Calculated properties

When stannite CZGSe (ε_biax = +1% in the (100) plane) is calculated with DFT-LDA, the strain energy per atom is 1.093 meV per atom and the direction-averaged in-plane stress σip (positive for tension) is 0.843 GPa.
We ran HSE06+D3(BJ) on C6H5FN2 (P-1) (remark: doubtful) and found that its electron band mass is 4.65 m0.
When GaIrTiBa (F-43m, cubic) is calculated with HSE, the mass per unit volume is 9.664 g cm⁻³, the mean NN distance is 2.922 Å, the a-axis lattice constant is 6.748 Å and the mean Ba-site bond distance (CN = 8) is 2.922 Å.
We ran optB88-vdW on CoNi3 (P4/nmm) (remark: doubtful: it includes the strain energy of another functional's geometry) and found that its formation enthalpy is 0.01 eV atom⁻¹.
When HfNiSi3 (P2/m) (+1.6% biaxial strain in the (100) plane, other dimensions held) is calculated with r²SCAN, the electronic density of states near the Fermi level (within about 0.2 eV) is 0.181 states/eV per atom, the strain energy per atom is 9.255 meV per atom and the direction-averaged in-plane stress σip (positive for tension) is 6.104 GPa.
When ilmenite nickel titanium oxide is calculated with LDA+U, the calculated minimum direct band gap is 2.628 eV.
We ran HSE on V3WP4 (Pm, monoclinic) and found that its cell volume per atom is 13.3 A^3/atom.
Experiment gives unstrained YNbO4 (monoclinic fergusonite, C2/c) a band gap of 4.55 eV (powder, UV-vis diffuse reflectance). When tetragonal yttrium orthoniobate (I4_1/a, tetragonal) (ε_biax = -2% in the (001) plane) is calculated with HSE, the calculated minimum direct band gap is 5.748 eV and the median ħω of optical transitions is 9.994 eV.
We ran GGA-PBEsol on YTiVIr2 (I-4m2) and found that its electronic density of states near the Fermi level (within about 0.2 eV) is 0.750 states/eV per atom, its polycrystalline shear modulus in the Voigt-Reuss-Hill approximation is 52.40 GPa, its Young's modulus (Voigt–Reuss–Hill average) is 142.7 GPa, its single-crystal elastic constant C11 is 240.2 GPa, its single-crystal elastic constant C12 is 129.1 GPa and its single-crystal elastic constant C13 is 140.4 GPa.
When C5H9Br4Hg2NO2 (P1, triclinic) is calculated with GAM (remark: doubtful: it includes the strain energy of another functional's geometry), the formation enthalpy is -0.45 eV atom⁻¹.
When RhIrCaO6 (P-31m, trigonal) is calculated with HSE, the net spin moment is 0.44 μB/atom.
When NbHfS4 (P-3m1, trigonal) (at the lattice parameters of HfNbSe4) is calculated with PBEsol+DMFT, the maximum long-time d-shell magnetic moment in the paramagnetic phase is 0.314 Bohr magnetons, the max. d-shell μ_inst is 1.698 Bohr magnetons and the quasiparticle mass enhancement is 1.232.
When Pd2PtCo (Pmmm, orthorhombic) is calculated with HSEsol, the electronic density of states near the Fermi level (within about 0.2 eV) is 0.462 states/eV per atom, the spin polarization P close to the Fermi level is -42.90 % and the maximum local spin moment is 2.501 Bohr magnetons.
When WC-type tungsten mononitride ([0001] axis strained uniaxially by +3%) is calculated with GGA-PBEsol, the electronic density of states near the Fermi level (within about 0.2 eV) is 0.526 states/eV per atom, the average electron speed at the Fermi level is 7.122 10⁵ m/s, the strain energy per atom is 13.72 meV per atom and the stress along the uniaxial loading direction (positive for tension) is 15.88 GPa.
We ran GGA-PBEsol on Ga4AgPd3Ca2 (P-4m2, tetragonal) (ε_biax = -1% in the (001) plane) and found that its electronic density of states near the Fermi level (within about 0.2 eV) is 0.475 states/eV per atom and its direction-averaged in-plane stress σip (positive for tension) is -0.790 GPa.
When In4BAs3Sb2 (R3m) (+1% biaxial strain in the (11-20) plane) is calculated with r²SCAN, the lattice parameter c is 53.45 Å, the mass per unit volume is 5.539 g cm⁻³, the mean NN distance is 2.558 Å, the distance from antimony to the closest atom in its first coordination shell is 2.295 Å, the longest center-to-vertex distance in the Sb coordination polyhedron is 2.868 Å and the strain along the (11-20) plane normal is -0.778 %.